Compound; Space group; expt.; Functional; Remark; Volume [Å³ per atom]
MoO₅Sn; P2₁/m; -; vdW-DF-C09; -; 12.3
CGeSn₂; P6₃mc; -; GGA-PBEsol; -; 21.8
PbMg5S2Se4; Cm; -; PET-OMat-S+D3(BJ) (machine-learned potential); -; 26.4
InAl2Sb3; P3m1; -; PET-OMat-S (machine-learned potential); -; 32.2
Sc2InGaO6; R3; -; GGA-PBEsol; -; 11.4
AlAs₂GaInSb; C2; -; PET-OMAD-S+D3(BJ) (machine-learned potential); -; 25.6
SnO₂ (tin(IV) oxide); P3₁21; SnO2 (P42/mnm): volume = 11.92 Å³/atom (diffraction); GGA-PBE; -; 18.4
Mg₂O₈Sn₃; C2/m; -; GGA-PBEsol; -; 12.5
CGe₇; P4̄3m; -; GFN1-xTB (tight binding); -; 21.3
CdIn₂S₃Se; P1; -; GGA-PBEsol; -; 26.0
LuAlO₃ (lutetium orthoaluminate); R3c; -; MACE-MPA-0 (machine-learned potential); -; 10.3
MnFe3; P4/mmm; -; MEAM (force field); -; 11.9
Al₃AuCo; P3m1; -; EAM (force field); -; 16.9
GeNiPt₇Si₇; Pm; -; GGA-PBE; -; 15.2
In₈S₆SeTe; Cm; -; GGA-PBE; -; 27.9
Cd₂HgSeTe₂; P3m1; -; GGA-PBEsol; -; 32.3
C₂SiW; P4̄m2; -; revPBE; -; 12.0
BaK₃; Fm3̄m; -; PET-MAD-S 1.6 (machine-learned potential); -; 72.3
Hg₂S₃Zn; Imm2; -; PET-MAD-S 1.6 (machine-learned potential); -; 23.7
BiI₂S₂Sb; Pmc2₁; -; PET-OMat-S+D3(BJ) (machine-learned potential); -; 29.4
Ge₂S₅Sb₂; Cm; -; r²SCAN; -; 24.0
LiMnAs; P4/nmm; -; GGA-PBEsol; not the ground state; 14.9
Bi₂LaLi₃; P3̄m1; volume = 24.06 Å³/atom (200 K, diffraction); GGA-PBEsol; -; 23.8
TaW; Cmmm; -; DFT-LDA; -; 16.1
GeNiTi; Pnma; -; MS2; -; 13.5
BiSbSeTe2; P2/m; -; PBE+D3(BJ); -; 30.6
Fe₂NiPdPt₂; P1; -; GGA-PBE; -; 13.8
GeO₈Si₂Zr; P2/m; -; GGA-PBEsol; -; 9.4
ThAg2; P6/mmm; volume = 22.65 Å³/atom (diffraction); r2SCAN+D3(BJ); -; 22.4
zinc-blende CdS; F-43m; volume = 24.81 Å³/atom (diffraction); PBE+D3(BJ); -; 24.9
Al₂SeTe; R3m; -; DFT-LDA; -; 26.6
face-centered cubic nickel; -; volume = 10.94 Å³/atom (diffraction); GGA-PBEsol; -; 10.4